Calculated properties

* beta-cadmium diphosphide: HSE06@PBE computed band-gap energy 2.16 eV; vs expt.: band gap 2.02 eV (single crystal, 293 K)
* ZrPtSi2 (No. 26): PW91 computed band-gap energy 0.00 eV
* MoWO5 (No. 107): SCAN density of electronic states g(E) within roughly 0.2 eV on either side of the Fermi level 0.381 states/eV per atom
* PtBi2 (P-3m1), started as P-3m1: SevenNet-l3i5 (machine-learned potential) volume 27.8 Å3/atom; vs expt.: PtBi2 (Pa-3): volume 25.09 Å³/atom (diffraction)
* CuAu-ordered InGaSb2, (001)-plane biaxial strain: -1%: LDA E_strain 1.450 meV atom⁻¹, half-trace of the in-plane stress tensor (compression negative) -0.773 GPa
* Cu2ZrBi2 (No. 164): PET-OMAD-S (machine-learned potential) frequency of the lowest Γ-point optical mode (negative values denote imaginary frequencies) 57.57 1/cm
* Sc2GaAlO6 (P-6m2): SevenNet-l3i5 (machine-learned potential) B0 186 GPa
* NbMoSe3S (No. 156), (0001)-plane biaxial strain: -1.5%: PBE+D3(BJ) volume 19.3 Å3/atom
* Tb2Ni3Sn9 (No. 63): PBE formation enthalpy -0.19 eV per atom
* nickel bromide (No. 164), starting from the C2/m structure: rev-vdW-DF2 largest local magnetic moment (spin contribution) 1.346 Bohr magnetons; vs expt.: NiBr2 (CdCl2 type, R-3m): ordered moment 2 μB (for Ni)
* Pd2Cu2InSnBi2 (No. 156), [1-100], [0001] shear strain component = +2.25%: PET-OMat-S (machine-learned potential) E_strain 0.969 meV atom⁻¹, σ_shear 0.669 GPa
* Ba2ZrPbO6 (No. 123): PBE volume 15.8 Å3/atom
* Sn4S7Se (No. 6), -1.5% strain applied along the [100] axis: HSE06@PBE computed direct band gap 1.497 eV
* orthorhombic yttrium chromite, (001)-plane biaxial strain: -1.5%: MACE-MPA-0 (machine-learned potential) (remark: not the ground state) volume 11.3 Å3/atom
* Al4SbAs3 (No. 215): GFN1-xTB (tight binding) volume 22.6 Å3/atom
* MgCuO2 (P-6m2), +2% biaxial strain in the (0001) plane: PBEsol+U volume 11.2 Å3/atom